DFT results

Calculations on SrCaCoMoO6 (P4/n) with r²SCAN yield a net magnetic moment μ of 0.3 μ_B/atom. With LAK, we obtain for α-PbO2-type SnO2 (Pbcn) (under uniaxial strain of +2.4% in the [001] direction) a calculated smallest direct gap of 2.315 eV. Measurements on SnO2 (Pbcn) find a band gap of 3.74 eV (film, optical transmission). With AK13, we obtain for C9H5N (P-1) (remark: doubtful) a directionally averaged hole effective mass (harmonic mean) of 6.095 m₀. With PBEsol, we obtain for Au2InGa2 (P63/mmc) (uniaxial ε_[0001] = +3%, ε⊥ = 0) a density of electronic states g(E) within roughly 0.2 eV on either side of the Fermi level of 0.330 states/eV per atom, a ΔE vs. the undeformed cell of 8.818 meV per atom and a tension-positive uniaxial stress of 4.761 GPa. With r²SCAN, we obtain for Ti2VSn (Cmcm) a density of electronic states g(E) within roughly 0.2 eV on either side of the Fermi level of 0.959 states/eV per atom. With PET-MAD-S 1.6+D3(BJ) (machine-learned potential), we obtain for Ag2HgSiSeTe3 (Cm) an enthalpy of formation of -0.2 eV atom⁻¹. Calculations on Fe5Co2Ni (R3m) with MEAM (force field) yield a C44 of 65.48 GPa, a Hill-averaged Poisson ratio of 0.337, a polycrystalline longitudinal elastic wave velocity vl of 5.927 km/s, a polycrystalline shear wave velocity of 2.940 km/s and a Debye characteristic temperature from elastic data of 435.3 K. With PBEsol, we obtain for NpF3 (P63/m) a largest on-site spin moment of 3.453 Bohr magnetons. Calculations on Co2Ag2Ni (I4mm) with HSE06 yield a density of electronic states g(E) within roughly 0.2 eV on either side of the Fermi level of 0.318 states/eV per atom, a spin polarization around the Fermi energy of -33.97 % and a largest on-site spin moment of 2.097 Bohr magnetons. With TPSS, we obtain for NiAs-type AlAs (P63/mmc) (+2% uniaxial strain along [0001], other dimensions held) a density of electronic states g(E) within roughly 0.2 eV on either side of the Fermi level of 0.235 states/eV per atom, a mean Fermi velocity ⟨vF⟩ of 5.841 10⁵ m/s, a ΔE vs. the undeformed cell of 2.990 meV per atom and a tension-positive uniaxial stress of 2.923 GPa. Calculations on GaAl4B3N8 (P3m1) with r2SCAN+D3(BJ) yield a V/N of 13 Å³ per atom. With rVV10, we obtain for CoN2 (Pnnm) a density of electronic states g(E) within roughly 0.4 eV on either side of the Fermi level of 0.417 states/eV per atom, a spin polarization around the Fermi energy of -15.74 % and a largest on-site spin moment of 0.462 Bohr magnetons. With HSE06+D3(BJ), we obtain for AsSF (P21) an enthalpy of formation of -1.0 eV atom⁻¹. Calculations on Y4Ni2ZnGa (R-3m) with r2SCAN+rVV10 yield a V/N of 21 Å³ per atom. Calculations on Al4As3Sb (I212121) with r2SCAN+rVV10 yield a directionally averaged hole effective mass (harmonic mean) of 0.251 m₀ and a median optical transition energy of 4.548 eV. With LDA, we obtain for CoPt3GeSi3 (Pm) a density of electronic states g(E) within roughly 0.2 eV on either side of the Fermi level of 0.296 states/eV per atom. Calculations on MnB4 (Pnnm) with MS0 yield a density of electronic states g(E) within roughly 0.2 eV on either side of the Fermi level of 0.100 states/eV per atom, a spin polarization around the Fermi energy of -18.03 % and a largest on-site spin moment of 0.630 Bohr magnetons. Calculations on Co4Ni3Ru (P2/m) with PBEsol yield a net magnetic moment μ of 1.1 μ_B/atom. Calculations on Ru2Co3Ga (Cmmm) with r²SCAN (remark: doubtful: it includes the strain energy of another functional's geometry) yield an enthalpy of formation of 0.1 eV atom⁻¹. Calculations on Ti6CoPd (I4/mmm) with r²SCAN yield a calculated band gap of 0.0 eV. Calculations on Ta2FeIr2CoAl2 (P-4m2) with HSE06 (remark: doubtful) yield a V/N of 15 Å³ per atom. With PBEsol, we obtain for LiAgC2 (P-6m2) (+3% biaxial strain in (0001), no Poisson relaxation) a me* of 0.33 m₀. With PBEsol, we obtain for MnFeSn (Pnma) a V/N of 14 Å³ per atom. Calculations on BeCd3S4 (I-42m) (under uniaxial strain of +1% in the [110] direction) with HSE06 yield a length of lattice vector a of 5.663 Å, a lattice constant c of 11.06 Å, a ρ_calc of 4.442 g/cc, an average nearest-neighbor distance of 2.289 Å, a shortest S nearest-neighbour distance of 2.132 Å and a first-shell S bond distance (max.) of 2.138 Å. Calculations on Rb4TiVF10 (C2/m) with vdW-DF-C09 yield a net magnetic moment μ of 0.2 μ_B/atom. Calculations on TaNb2Se6H3 (Cm) (Cm order with 33% unlike pairs) with PET-OMAD-S (machine-learned potential) (remark: doubtful: it includes the strain energy of another functional's geometry) yield an enthalpy of formation of -0.8 eV atom⁻¹. With r2SCAN+D3(BJ)-ATM, we obtain for C3H9ClSn (P21/m) a me* of 0.58 m₀. Calculations on CeRu2Si2 (I4/mmm) with LDA+U yield a density of electronic states g(E) within roughly 0.2 eV on either side of the Fermi level of 1.145 states/eV per atom and a largest on-site spin moment of 0.000 Bohr magnetons. Calculations on SbGaO2Se (P4mm) (+0.75% (001) biaxial strain) with HSE06+BSE yield a median optical transition energy of 4.588 eV. Calculations on Ag2ScAlSTe3 (P1) (same cell size and shape as Ag2AlGaSTe3) with HSE06 yield a calculated band gap of 2.2 eV. With HSE06+D3, we obtain for CF4 phase II (at 8 gigapascals) a unit cell dimension b of 3.784 Å, a lattice constant c of 7.765 Å, a ρ_calc of 3.071 g/cc, an average nearest-neighbor distance of 1.319 Å, a shortest C nearest-neighbour distance of 1.319 Å and a first-shell C bond distance (max.) of 1.320 Å. Measurements on CF4 (C2/c) find a = 8.435, b = 4.32, c = 8.48 Å (diffraction, on the paper's own axes). With HSEsol, we obtain for Y3Ru2In (P4/mmm) a calculated band gap of 0.0 eV.